Calculated properties

When potassium trifluoromanganate (space group I4/mcm, No. 140) (-1.5% uniaxial strain along [001]) is calculated with DFT-PBEsol (remark: not the ground state), the atomic volume is 14.4 A^3/atom. Experimentally, unstrained KMnF3 (Pm-3m) has a volume of 14.66 Å³/atom (190 K, diffraction).
When Fe3GeO4 (space group I-42m) is calculated with DFT (r2SCAN) (remark: not the ground state), the a-axis lattice constant is 4.619 angstrom, the lattice constant c is 9.583 angstrom, the crystal density is 4.941 g cm⁻³, the average nearest-neighbor distance ⟨dNN⟩ is 1.993 angstrom, the shortest O–X distance (X in the first shell) is 1.952 angstrom and the first-shell O bond distance (max.) is 2.260 angstrom.
We ran PET-MAD-S 1.6 (machine-learned potential) on KAg2AsCl6 (space group R-3, No. 148) and found that its E_form is -1.01 eV atom⁻¹.
When BaPdCuGa (space group R3m, No. 160) is calculated with TPSS (remark: doubtful), the mean Fermi speed is 4.783 10⁵ m/s.
We ran LAK on Cs2TlCl5 (space group I4mm, No. 107) (+1.5% uniaxial strain along [110], other dimensions held) and found that its orientationally averaged effective hole mass (harmonic average) is 2.119 m0, its energy difference ΔE with respect to the unstrained lattice is 0.314 meV/atom and its tension-positive uniaxial stress is 0.295 GPa.
When WSn2S6 (space group C2/m) (-1% uniaxial strain along [010]) is calculated with r2SCAN+rVV10, the first-shell W bond distance (max.) is 2.455 angstrom and the avg. transverse strain εT is 0.174 %.
When GaB3N2As2 (space group P-6m2, No. 187) (on the lattice of AlB3N2As2) is calculated with rev-vdW-DF2, the electronic density of states near the Fermi level (within about 0.2 eV) is 0.277 states/eV per atom.
We ran hybrid DFT (HSE06) on SrAsP2 (space group P-1) and found that its incompressibility is 47 GPa.